formula	symmetry	case	expt.	functional	remark	highest optical phonon frequency at Γ [cm⁻¹]
beta-InSe	-	biaxial ε_∥ = -1.5%, (0001) plane	unstrained InSe (P63/mmc): highest zone-centre phonon 227 cm⁻¹ (micro-Raman at room temperature)	PBE+D3	without LO-TO splitting	228
2H-SnS2	P-3m1	-	highest zone-centre phonon 339 cm⁻¹ (single crystal, room-temperature far-infrared reflectivity)	PBEsol+D3(BJ)	without LO-TO splitting	338
GaAs	-	+1.6% [110] uniaxial strain	unstrained GaAs (F-43m): highest zone-centre phonon 267.5 cm⁻¹ (zone-centre TO phonon)	SevenNet-0 (machine-learned potential)	without LO-TO splitting	216
AuPt2	P-3m1	-	-	PBEsol	without LO-TO splitting	164
HgInNaSc	P4/nmm	-	-	PET-OMat-S (machine-learned potential)	without LO-TO splitting	203
LiC	Immm	biaxial ε_∥ = +1.5%, (001) plane	unstrained LiC (Immm): highest zone-centre phonon 1872 cm⁻¹ (powder, Raman at room temperature)	MACE-MPA-0 (machine-learned potential)	without LO-TO splitting	1764
Cd3Se2Te	Cmc21	-	-	PBEsol	without LO-TO splitting	187
β-Li3Sb	-	at the lattice parameters of Li3Bi	-	PBE+D3	without LO-TO splitting	319
Hf2InCsO6	P4/mmm	under 3 GPa	-	MACE-MPA-0 (machine-learned potential)	without LO-TO splitting	745
Zr2CaPbO6	P4/mmm	-	-	SevenNet-0 (machine-learned potential)	without LO-TO splitting	779
LaKTe2	R-3m	-2% [1-100] uniaxial strain	-	PBEsol	without LO-TO splitting	149
HfZr2TiO8	I-42m	-3% biaxial strain in the (110) plane, other dimensions held	-	r2SCAN	without LO-TO splitting	781
Sn3Hf3N8	R3	-	-	PET-OMat-S (machine-learned potential)	without LO-TO splitting	765
ScAlO3	Cm	-	-	PBEsol	without LO-TO splitting	784
HgPt3	Pm-3m	biaxial ε_∥ = +1.6%, (111) plane	-	PBEsol	without LO-TO splitting	176
Na3AsTe4	P-421c	-	-	SevenNet-l3i5 (machine-learned potential)	without LO-TO splitting	219